| formula | space group | lab value | theory | r2SCAN-calculated gap including spin-orbit effects [eV] |
|---|---|---|---|---|
| Cs4KBr5 | I4/mmm | - | r2SCAN + spin-orbit coupling | 4.76 |
| Ag₂GeSe₂S | No. 36 | - | r2SCAN + spin-orbit coupling | 0.49 |
| TlCu₂ICl₂ | No. 11 | - | r2SCAN + spin-orbit coupling | 2.23 |
| Bi₂O₂IBr | No. 99 | Bi2O2IBr (alloy, P4/nmm): band gap = 1.86 eV (optical absorption edge) | r2SCAN + spin-orbit coupling | 1.46 |
| Na3Tl3SnO8 | R-3m | - | r2SCAN + spin-orbit coupling | 1.30 |
| CsNbS₆ | No. 9 | - | r2SCAN + spin-orbit coupling | 1.97 |
| CsLi₂TaSe₄ | No. 40 | - | r2SCAN + spin-orbit coupling | 2.47 |
| ZnSbF₅ | No. 15 | - | r2SCAN + spin-orbit coupling | 4.77 |
| RbPb₂Ta₃O₁₀ | No. 123 | - | r2SCAN + spin-orbit coupling | 2.42 |
| C₁₃H₁₁N₃O₅ | No. 4 | - | r2SCAN + spin-orbit coupling | 2.41 |
| Rb2KInF6 | I4/m | - | r2SCAN + spin-orbit coupling | 6.36 |
| C₁₀H₈N₂O₃S | No. 2 | - | r2SCAN + spin-orbit coupling | 2.88 |
| KC₃O₄N₃ | No. 12 | - | r2SCAN + spin-orbit coupling | 1.11 |
| Ag₅PS₄Br₂ | No. 38 | - | r2SCAN + spin-orbit coupling | 1.73 |
| Ag₂PbF₄ | No. 141 | - | r2SCAN + spin-orbit coupling | 2.47 |
| NbAsO₄ | No. 2 | - | r2SCAN + spin-orbit coupling | 2.96 |
| Li₂HgZnF₆ | No. 146 | - | r2SCAN + spin-orbit coupling | 2.96 |
| Sr4PbSe5 | I4/m | - | r2SCAN + spin-orbit coupling | 2.02 |
| Pb₃Bi₂Se₆ | No. 166 | - | r2SCAN + spin-orbit coupling | 0.18 |
| RbCuCl₄ | No. 14 | - | r2SCAN + spin-orbit coupling | 0.95 |
| CsRbIn₂Cl₈ | No. 82 | - | r2SCAN + spin-orbit coupling | 4.33 |
| K₂NiTeO₆ | No. 146 | - | r2SCAN + spin-orbit coupling | 1.57 |
| Sr8AuAs5 | I-4 | - | r2SCAN + spin-orbit coupling | 0.93 |
| Tl₃LaY₂Te₆ | No. 12 | - | r2SCAN + spin-orbit coupling | 0.86 |